DFT results

Nb2AlCo5 in C222, orthorhombic was studied in DFT (r2SCAN), where its density of states within about 0.4 eV of the Fermi level equals 0.711 states/eV per atom, its spin polarisation near the Fermi level equals -32.17 %, its largest spin moment on one atom equals 1.554 μB and its energy of mixing from NbAl3 and NbCo3 in the I4/mmm structure equals -5.991 meV/atom. Within DFT (PBEsol), the (100) face of β-platinic oxide in Pnnm, orthorhombic (13.4-Å-thick slab) is found to have a work function of 6.73 eV. Y_In^0 in YPd9In2 in P4/mmm, tetragonal (24-atom supercell, referenced to the pure elements) was studied in hybrid DFT (HSE06) (remark: doubtful: it includes the strain energy of another functional's geometry), where its defect formation energy equals -1.94 eV. Ti2CoPd in P4/mmm, tetragonal was studied in DFT (LDA) (remark: doubtful: it includes the strain energy of another functional's geometry), where its energy of formation equals -0.47 eV per atom. The (11-20) face of ZrTa2WC4 in R3m, rhombohedral (6.3-Å-thick slab) was studied in hybrid DFT (HSE06), where its theoretical band gap equals 0.00 eV. Ta5Pd2 in I4/mmm was studied in DFT (r2SCAN), where its density of states within about 0.4 eV of the Fermi level equals 0.812 states/eV per atom. A15 Ta3Au in Pm-3n was studied in PET-MAD-S 1.6 (machine-learned potential), where its volume equals 17.7 Å³ per atom. Measurements on it find a volume of 17.78 Å³/atom (diffraction). The (010) surface of Ga2SSeTe in Cm (7.8 Å film) was studied in r2SCAN+D3(BJ)-ATM+SOC, where its ionization potential equals 5.87 eV. CoCu5Al in R3m was studied in DFT (PBEsol), where its volume equals 11.7 Å³ per atom. Within optB88-vdW, Li substituting for Ga in Ti6Ga2As in P-62m (16.7% Li) is found to have a density of states within about 0.4 eV of the Fermi level of 1.030 states/eV per atom. Within r2SCAN+rVV10, the (010) surface of CaSn2Se3 in C2/m (12.7 Å film) is found to have an ionization potential of 5.04 eV. Within DFT (r2SCAN), the (11-20) face of SrSnTeO6 in P312, trigonal (10.7-Å-thick slab) is found to have a surface energy of 1.33 J/m².